Calculated properties

According to r2SCAN+D3(BJ), Ta<sub>2</sub>Te<sub>3</sub> (space group C2/m) (biaxially strained by +1% in the (001) plane) has a volume of 26.8 Å³/atom. When unstrained Ta2Te3 (C2/m) is measured, the volume is 25.83 Å³/atom (diffraction).

At the r²SCAN level, CaNb<sub>2</sub>O<sub>6</sub> (space group C2/m) shows a volume of 13.8 Å³/atom. Experimentally, CaNb2O6 (Pbcn) has a volume of 12.41 Å³/atom (diffraction).

At the GGA-PBEsol level, NaHgF<sub>3</sub> (space group R3c) shows a lattice constant a of 5.861 Å, a lattice constant c of 15.17 Å, a density of 6.193 g/cm³ and a mean distance to the nearest neighbour of 2.263 Å.

At the MACE-MPA-0 (machine-learned potential) level, V5Mn6Si (space group Cmmm) (remark: without LO-TO splitting) shows a highest zone-center phonon frequency of 306 cm-1.

According to PET-OMat-S (machine-learned potential), HfTaSi2C4 (space group P3m1) has a bulk modulus of 179 GPa.

According to HSE, BaLa<sub>2</sub>O<sub>4</sub> (space group Fd-3m) has a lattice constant a of 10.46 Å, a density of 5.563 g/cm³ and a mean distance to the nearest neighbour of 2.463 Å.

At the r²SCAN level, CrCu<sub>2</sub>Pd (space group Fm-3m) (remark: not the ground state) shows a formation energy of 0.03 eV/atom.

According to PET-OMAD-S (machine-learned potential), Ti<sub>5</sub>Ga<sub>3</sub> (space group Cmmm) has a bulk modulus of 117 GPa.